Calculations on L10 AuCu (+1% biaxial strain in the (001) plane) with DFT-PBEsol (remark: without LO-TO splitting) yield a top zone-centre optical mode of 202 cm^-1.
With DFT (r2SCAN), we obtain for RuIrAgCu [P3m1, no. 156] (remark: without LO-TO splitting) a top zone-centre optical mode of 254 cm^-1.
Calculations on B20 ReSi with DFT-PBEsol (remark: without LO-TO splitting) yield a top zone-centre optical mode of 450 cm^-1.
Experiment gives unstrained BN (zinc blende, F-43m) a highest zone-centre phonon of 1055 cm⁻¹ (UV Raman). Calculations on BN [F-43m] (-3% biaxial strain in the (001) plane) with SevenNet-0+D3(BJ) (machine-learned potential) (remark: without LO-TO splitting) yield a top zone-centre optical mode of 845 cm^-1.
With DFT-PBEsol, we obtain for chalcopyrite NaPN2 [I-42d, no. 122] (remark: without LO-TO splitting) a top zone-centre optical mode of 1087 cm^-1.
With DFT (LDA), we obtain for AuCu3-type YIn3 (remark: without LO-TO splitting) a top zone-centre optical mode of 174 cm^-1.
With PET-OMAD-S (machine-learned potential), we obtain for KPbAs [P63/mmc, no. 194] (remark: without LO-TO splitting) a top zone-centre optical mode of 130 cm^-1.
With PET-OMAD-S (machine-learned potential), we obtain for chalcopyrite AgAlS2 (remark: without LO-TO splitting) a top zone-centre optical mode of 432 cm^-1.
Calculations on fluorite-type PtAl2 [Fm-3m, no. 225] (at 4.5 GPa) with AM05 (remark: without LO-TO splitting) yield a top zone-centre optical mode of 321 cm^-1.
Calculations on SrMg2Sb2 [P-3m1, no. 164] (+2% biaxial strain in the (0001) plane) with DFT-PBEsol (remark: without LO-TO splitting) yield a top zone-centre optical mode of 235 cm^-1.
With DFT-PBEsol, we obtain for cubic ReO3 (remark: without LO-TO splitting) a top zone-centre optical mode of 716 cm^-1.
Experiment gives FeS2 (pyrite, cubic, Pa-3) at ambient pressure a highest zone-centre phonon of 430 cm⁻¹ (single crystal, 300 K, micro-Raman). Calculations on pyrite FeS2 [Pa-3] (at 10 GPa) with DFT-PBEsol (remark: without LO-TO splitting) yield a top zone-centre optical mode of 474 cm^-1.
With DFT-PBEsol, we obtain for merenskyite (PdTe2) (+2.4% biaxial strain in the (0001) plane) (remark: without LO-TO splitting) a top zone-centre optical mode of 175 cm^-1.
Experimentally, CaMoO4 (I41/a) has a highest zone-centre phonon of 880 cm⁻¹ (scheelite, powder, Raman). Calculations on scheelite-type CaMoO4 with DFT-PBEsol (remark: without LO-TO splitting) yield a top zone-centre optical mode of 873 cm^-1.
With DFT-PBEsol, we obtain for CuAu-ordered GaP0.5As0.5 (remark: without LO-TO splitting) a top zone-centre optical mode of 345 cm^-1.
Calculations on CsCl-type ScAg with DFT-PBEsol (remark: without LO-TO splitting) yield a top zone-centre optical mode of 168 cm^-1.
In the lab, unstrained ZnTe (zinc blende, F-43m) shows a highest zone-centre phonon of 177 cm⁻¹ (single crystal, 300 K, off-resonance Raman). Calculations on wurtzite ZnTe [P63mc, no. 186] (-2.4% biaxial strain in the (0001) plane) with DFT-PBEsol (remark: without LO-TO splitting) yield a top zone-centre optical mode of 194 cm^-1.
Experimentally, ZnO (P63mc) at ambient pressure has a highest zone-centre phonon of 551.7 cm⁻¹ (single crystal, 10 K, inelastic neutron scattering). Calculations on ZnO [F-43m, no. 216] (at 2 GPa) with DFT-PBEsol (remark: without LO-TO splitting) yield a top zone-centre optical mode of 396 cm^-1.
Experiment gives CsCl (Pm-3m) a highest zone-centre phonon of 101 cm⁻¹ (film, far-infrared transmission). With DFT (LDA), we obtain for rock-salt CsCl [Fm-3m] (remark: without LO-TO splitting) a top zone-centre optical mode of 115 cm^-1.
Calculations on Ti [P6/mmm, no. 191] (at 6 GPa) with DFT-PBEsol (remark: without LO-TO splitting) yield a top zone-centre optical mode of 234 cm^-1.
Experimentally, AgCl (Fm-3m) has a highest zone-centre phonon of 105 cm⁻¹ (290 K, far-infrared reflection). With DFT-PBEsol, we obtain for rock-salt AgCl (remark: without LO-TO splitting) a top zone-centre optical mode of 118 cm^-1.
Calculations on Sn2Ge [Fm-3m, no. 225] with DFT-PBEsol (remark: without LO-TO splitting) yield a top zone-centre optical mode of 125 cm^-1.
With DFT-PBEsol, we obtain for AlBAs2 [P-4m2] (remark: without LO-TO splitting) a top zone-centre optical mode of 604 cm^-1.
In experiments on Sn (alpha (diamond cubic), Fd-3m), the highest zone-centre phonon is 196.7 cm⁻¹ (film, 300 K, Raman mapping). Calculations on α-Sn (-1.5% biaxial strain in the (001) plane) with MACE-MPA-0 (machine-learned potential) (remark: without LO-TO splitting) yield a top zone-centre optical mode of 161 cm^-1.
In experiments on GaSb (F-43m), the highest zone-centre phonon is 225.6 cm⁻¹ (zinc blende, Raman scattering). Calculations on zinc-blende GaSb [F-43m] with DFT-PBEsol (remark: without LO-TO splitting) yield a top zone-centre optical mode of 220 cm^-1.
With DFT-PBEsol, we obtain for TiSiC2 [R3m, no. 160] (+2% biaxial strain in the (0001) plane) (remark: without LO-TO splitting) a top zone-centre optical mode of 739 cm^-1.
With DFT (r2SCAN), we obtain for SrGaSnH [P3m1, no. 156] (+1.6% biaxial strain in the (0001) plane) (remark: without LO-TO splitting) a top zone-centre optical mode of 1262 cm^-1.
Experimentally, unstrained LiCoO2 (rhombohedral layered, R-3m) has a highest zone-centre phonon of 595 cm⁻¹ (Raman spectroscopy). Calculations on layered LiCoO2 (+1.5% biaxial strain in the (0001) plane, other dimensions held) with RPBE (remark: without LO-TO splitting) yield a top zone-centre optical mode of 546 cm^-1.
In experiments on TlCl (Pm-3m), the zone-centre TO phonon is 63 cm⁻¹ (infrared reflectivity oscillator fit). With DFT-PBE, we obtain for rock-salt TlCl [Fm-3m] (remark: without LO-TO splitting) a top zone-centre optical mode of 61 cm^-1.
Experimentally, NaYS2 (R-3m) has a highest zone-centre phonon of 279 cm⁻¹ (powder, Raman). Calculations on NaYS2 [R-3m, no. 166] with PET-OMAD-S (machine-learned potential) (remark: without LO-TO splitting) yield a top zone-centre optical mode of 273 cm^-1.
With MACE-MPA-0 (machine-learned potential), we obtain for silver subfluoride (Ag2F) (+1% uniaxial strain along [1-100]) (remark: without LO-TO splitting) a top zone-centre optical mode of 243 cm^-1.
With PET-MAD-S 1.6 (machine-learned potential), we obtain for InCu2Sb [P-6m2] (remark: without LO-TO splitting) a top zone-centre optical mode of 219 cm^-1.